DFT results

Compound & Space group & Case & Theory & Remark & Result & measured \\
\hline
Mg3Zn3S2Te4 & Cm & - & r²SCAN+D3(BJ)+SOC & - & volume 27 Å³ per atom & - \\
Pd2Ge & I4/mmm & - & HSE06 & - & calculated band gap 0.0 eV & - \\
GaAl2PAs2 & P3m1 & - & PBEsol & - & lattice constant a 3.964 Å; lattice constant c 9.703 Å; density 3.830 g/cm³; mean distance to the nearest neighbour 2.411 Å & - \\
BaAlGaSe4 & Ama2 & - & r²SCAN & - & static dielectric constant 9 & - \\
ordered Sc0.25In0.375Ga0.375N & P3m1 & - & DSH & - & calculated band gap 1.8 eV & - \\
gallium niobate & C2/m & under biaxial strain of -0.75% in the (001) plane & DD-PBE0 & - & calculated smallest direct gap 6.111 eV & - \\
ordered Cs3TeSe0.5S0.5 & P3 & - & r²SCAN+SOC & - & hole mass (harmonic mean over directions) 1.577 m_e & - \\
Cu5Ag3 & Amm2 & - & r²SCAN & - & density of states within about 0.2 eV of the Fermi level 0.310 states/eV per atom & - \\
RbAuSeTe2 & C2/c & - & PBEsol & without LO-TO splitting & highest zone-center phonon 190 cm⁻¹ & - \\
SrRhGeSi2 & I4mm & - & HSE06 & - & density of states within about 0.2 eV of the Fermi level 0.302 states/eV per atom & - \\
Pb2MnTeO6 & Fm-3m & - & r²SCAN & not the ground state & volume 13 Å³ per atom & - \\
WSSe & P-3m1 & under biaxial strain of -1.6% in the (0001) plane & DD-r²SCANH & - & calculated band gap 1.4 eV & WSSe (P3m1): optical gap 1.89 eV (film, 1 layer, 4 K, reflectance contrast and photoluminescence) \\